Calculated properties

1. NaCaClBr2 (space group Cmcm): r2SCAN meta-GGA V/N 27.8 Å3/atom
2. La6CoRhC8 (space group P-1): MS-PBEl V/N 17.4 Å3/atom
3. ScSbTe (space group I4/mmm): r2SCAN meta-GGA V/N 25.8 Å3/atom
4. Mn4Fe3NiGe4 (space group Imm2): SevenNet-0 (machine-learned potential) V/N 12.5 Å3/atom
5. Ca2RhAl (space group R3m): DFT (PBEsol) V/N 27.9 Å3/atom
6. In3Al6B2C (space group C2/m): DFT (PBEsol) V/N 17.2 Å3/atom
7. V2Ni10AsP (space group I4/mmm): MACE-MPA-0 (machine-learned potential) V/N 12.0 Å3/atom
8. CaAlSiN3 (space group P21): PET-OMAD-S (machine-learned potential) V/N 11.7 Å3/atom
9. Ti4CuGa5 (space group P4/m): DFT (PBEsol) V/N 14.8 Å3/atom
10. Ag3Sn (space group I4/mmm): PET-MAD-S 1.6 (machine-learned potential) V/N 19.0 Å3/atom; vs experimental value: Ag3Sn (Pmmn): volume 18.49 Å³/atom (diffraction)
11. Al3GaS4Se2 (space group Cm): r2SCAN meta-GGA V/N 24.6 Å3/atom
12. InSn (space group I41/amd): DFT (PBEsol) V/N 26.0 Å3/atom